B1 NaF, -3% [110] uniaxial strain, lateral dimensions fixed by DFT (PBEsol) → theoretical band gap 6.30 eV; vs lab value: unstrained NaF (Fm-3m): band gap = 11.5 eV
ordered Mg0.5Zn0.5O [P3m1], +4.5% uniaxial deformation along [0001] by GW (G0W0 from PBE) → theoretical band gap 3.40 eV; vs lab value: Mg0.5Zn0.5O (alloy): band gap = 4.5 eV (film)
ordered ZnS0.5Se0.5 [P3m1] by HSE03 → theoretical band gap 2.52 eV
Al4CuPt [I422] by optB88-vdW → theoretical band gap 0.00 eV
PdMoSi2 [P4/mmm] by DFT (PBE) → theoretical band gap 0.00 eV
Na4Cl3F [Pm-3m] by DFT (PBE) → theoretical band gap 4.94 eV
AlRhRuTi [P4mm] by DFT (PBEsol) → theoretical band gap 0.00 eV
Na2Te [Fm-3m], -3% [001] uniaxial strain, lateral dimensions fixed by HSE06@PBE → theoretical band gap 2.87 eV
InAlP2 [P3m1], -4.5% biaxial strain in the (0001) plane, other dimensions held by DFT (PBE) → theoretical band gap 1.14 eV; vs lab value: In0.5Al0.5P (zincblende random alloy, F-43m): smallest direct gap = 2.6 eV (film, low-temperature optical absorption)
cubic Na2S, under 1.5 GPa by DFT-LDA → theoretical band gap 2.44 eV
In2ScYN4 [P4mm] by r2SCAN meta-GGA → theoretical band gap 1.02 eV
w-BN [P6_3mc], under 16 GPa by GFN1-xTB (tight binding) → theoretical band gap 9.96 eV; vs lab value: BN (phase not stated) at ambient pressure: band gap = 6.4 eV (300 K, indirect)
rock-salt PbS, under 1 GPa by DFT-LDA → theoretical band gap 0.00 eV; vs lab value: PbS (Fm-3m) at ambient pressure: band gap = 0.41 eV (direct)
AlBN2 [P-4m2] by WC → theoretical band gap 2.97 eV
B2AlN3 [I-4m2] by HSE06@PBE → theoretical band gap 4.58 eV
Zn2CaAs2 [P-3m1], under 6 GPa by HSE06@PBE → theoretical band gap 1.29 eV